Computed values

We ran SevenNet-l3i5 (machine-learned potential) on ScCuAlSn (space group Pmmm) (remark: without LO-TO splitting) and found that its highest zone-center phonon is 253 cm-1.

We ran PET-OMat-S (machine-learned potential) on fcc Ni and found that its volume is 10.8 Å³/atom. In experiments on it, the volume is 10.94 Å³/atom (diffraction).

When GeSi6C3 (space group R3m) (at 4.5 GPa) is calculated with r2SCAN+rVV10, the density of states within about 0.2 eV of the Fermi level is 0.284 states/eV per atom.

We ran DFT-PBEsol on GeSn8C (space group R3m) (at 1.5 GPa) and found that its density of states within about 0.2 eV of the Fermi level is 0.228 states/eV per atom.

We ran DFT-PBEsol on Li4HfS4 (space group I-42m) and found that its volume is 21.2 Å³/atom.

When Ti2TaMoGe2 (space group Pmc21) (lattice parameters set to Hf2TaMoGe2 values) is calculated with DFT-r2SCAN, the density of states within about 0.4 eV of the Fermi level is 0.402 states/eV per atom.

When SrMnNiGe2 (space group C2) is calculated with PET-OMat-S (machine-learned potential), the volume is 18.6 Å³/atom.

When Ru6CoNi3 (space group P4mm) (-3.6% biaxial strain in the (001) plane, other dimensions held) is calculated with DFT-PBEsol, the density of states within about 0.2 eV of the Fermi level is 1.239 states/eV per atom, the spin polarisation near the Fermi level is -2.92 %, the energy relative to the unstrained cell is 75.19 meV/atom and the mean in-plane stress, positive in tension is -29.87 GPa.

We ran rev-vdW-DF2 on Ta6Te3S (space group Amm2) (remark: doubtful) and found that its density of states within about 0.2 eV of the Fermi level is 0.629 states/eV per atom.

When Zn3BN3 (space group P4/mmm) is calculated with DFT-PBEsol, the volume is 10.3 Å³/atom.

We ran DD-r2SCANH on Bi2TeO6 (space group Cmce) (at a pressure of 6 GPa) and found that its calculated band gap is 3.37 eV.

We ran r2SCAN+rVV10 on SnO (space group Pca21) (+3% uniaxial strain along [100], other dimensions held) and found that its onset of strong absorption (10 per μm) is 2.984 eV, its reflectance at 589 nm is 23.18 %, its refractive index at 589 nm is 2.856, its extinction coefficient at 589 nm is 0.049, its refractive index at 193 nm is 1.548 and its extinction coefficient at 193 nm is 1.225. In experiments on unstrained SnO (P4/nmm), the refractive index is 2.78 (at 589 nm).

We ran r2SCAN+rVV10 on CH4Bi2O (space group P-421m) (at a pressure of 3 GPa) and found that its volume is 18.0 Å³/atom.

When a two-dimensional structure of Hf4ZrSe10 is calculated with HISS+SOC, the ionization potential is 6.31 eV.

When RbLi2AsCl6 (space group R-3) is calculated with DFT-PBEsol, the elastic constant C33 is 25.79 GPa, the elastic constant C44 is 5.29 GPa, the Poisson's ratio (Hill average) is 0.278, the longitudinal speed of sound in a polycrystal is 3.409 km/s, the transverse speed of sound in a polycrystal is 1.891 km/s and the elastic Debye temperature is 209.6 K.

We ran DFT-PBEsol on LiCuZnHfS4 (space group P222) (-1% axial strain in the [010] direction) (remark: doubtful) and found that its hole mass (harmonic mean over directions) is 1.343 m_e.

We ran PBEsol+D3(BJ) on Ag2CdCl4 (space group C2/m) (on the lattice of K2CdCl4) and found that its hole mass (harmonic mean over directions) is 0.912 m_e.

When In2Te5 (space group Cmc21) is calculated with r2SCAN+rVV10, the volume is 35.2 Å³/atom. Experimentally, In2Te5 (C2/c) has a volume of 35.19 Å³/atom (diffraction).

When K2HgSiTe4 (space group I-42m) (-0.75% axial strain in the [001] direction) is calculated with mBJ, the electron effective mass is 0.39 m_e.

When delta′-NbN (space group P63/mmc) (+1.12% shear strain between [0001] and [1-100]) is calculated with optB88-vdW, the calculated band gap is 0.00 eV. In experiments on unstrained NbN (δ, cubic, Fm-3m), the band gap is 0 eV (a metal, no gap).

When PbNa2GeO4 (space group I222) is calculated with SCAN0, the calculated band gap is 4.96 eV.

We ran PET-MAD-S 1.6 (machine-learned potential) on CuAl2-type AgIn2 (-1.5% axial strain in the [001] direction) and found that its energy relative to the unstrained cell is 0.922 meV/atom and its uniaxial stress, positive in tension is -0.902 GPa.

We ran DFT-PBEsol on Cd3ZnS2Se2 (space group R-3m) and found that its formation energy is -0.48 eV/atom.

We ran DFT-HSE06 on V9O17 (space group P-1) and found that its magnetic moment is 0.42 μB/atom.

We ran DFT-HSE06 on InAlO2 (space group Cm) and found that its calculated band gap is 1.55 eV.

When Pd4Ag5 (space group Immm) is calculated with EAM (force field), the lowest optical phonon at the zone centre (negative if imaginary) is 61.48 cm⁻¹.

We ran DFT-PBEsol on ZnSnBi2 (space group Pmmn) (-2% axial strain in the [001] direction) and found that its density of states within about 0.2 eV of the Fermi level is 0.474 states/eV per atom, its energy relative to the unstrained cell is 0.841 meV/atom and its uniaxial stress, positive in tension is -0.489 GPa.

We ran Stillinger-Weber (force field) on Cd3Zn4SSe6 (space group Cm) (+0.75% axial strain in the [010] direction) and found that its energy relative to the unstrained cell is 0.386 meV/atom and its uniaxial stress, positive in tension is 0.672 GPa.

We ran DFT-r2SCAN on Mn3Co2PtIr2 (space group Fmm2) (remark: not the ground state) and found that its magnetic moment is 0.00 μB/atom.

When WO3 (space group R-3c) is calculated with GW (G₀W₀@HSE06), the calculated band gap is 1.92 eV. In the lab, WO3 (P21/c) shows a band gap of 2.72 eV.

We ran DFT-r2SCAN on Gd4BiSbN4 (space group P4/mmm) and found that its elastic constant C13 is 33.76 GPa, its elastic constant C33 is 41.69 GPa, its elastic constant C44 is 12.76 GPa, its largest spin moment on one atom is 6.864 μB, its Poisson's ratio (Hill average) is 0.314 and its longitudinal speed of sound in a polycrystal is 2.979 km/s.

We ran DFT-r2SCAN on TiNb4N5 (space group C2/m) (at a pressure of 6 GPa) and found that its density of states within about 0.2 eV of the Fermi level is 0.404 states/eV per atom.